NiIr7 (space group I4/mmm) | MACE-MPA-0 (machine-learned potential) (remark: without LO-TO splitting) | highest Γ-point phonon frequency: 184 cm^-1
C8H4As2 (space group P2_1/c, #14), at 2 GPa | HSE06+D3 (remark: without LO-TO splitting) | highest Γ-point phonon frequency: 3212 cm^-1
orthoenstatite-type magnesium metagermanate, ε_biax = -0.75% in the (001) plane | DFT (PBEsol) (remark: without LO-TO splitting) | highest Γ-point phonon frequency: 895 cm^-1; vs measured: unstrained MgGeO3 (Pbca): highest zone-centre phonon = 903 cm⁻¹ (powder, micro-Raman spectroscopy)
ZrGeSi4N8 (space group I-4) | GFN1-xTB (tight binding) (remark: without LO-TO splitting) | highest Γ-point phonon frequency: 848 cm^-1
GdNiO2 (space group P4/mmm) | MACE-MPA-0 (machine-learned potential) (remark: without LO-TO splitting) | highest Γ-point phonon frequency: 481 cm^-1
BeTl2SnTe4 (space group Fmm2, #42) | PET-OMat-S (machine-learned potential) (remark: without LO-TO splitting) | highest Γ-point phonon frequency: 389 cm^-1
TiRuNi2Ge2 (space group P4mm) | HSE12s (remark: without LO-TO splitting) | highest Γ-point phonon frequency: 330 cm^-1
C12H4I4O2S4 (space group P-1, #2), at 4.5 GPa | r2SCAN+D3(BJ) (remark: without LO-TO splitting) | highest Γ-point phonon frequency: 3260 cm^-1
In2TeSe (space group P3m1) | rev-vdW-DF2 (remark: without LO-TO splitting) | highest Γ-point phonon frequency: 203 cm^-1
C18Br6 (space group Fdd2), at 4.5 GPa | r2SCAN+D3(BJ) (remark: without LO-TO splitting) | highest Γ-point phonon frequency: 2245 cm^-1
Rb2YBiS4 (space group P2/m) | DFT (PBEsol) (remark: without LO-TO splitting) | highest Γ-point phonon frequency: 261 cm^-1
Sc2MnCuSi4 (space group Amm2, #38) | SevenNet-l3i5 (machine-learned potential) (remark: without LO-TO splitting) | highest Γ-point phonon frequency: 386 cm^-1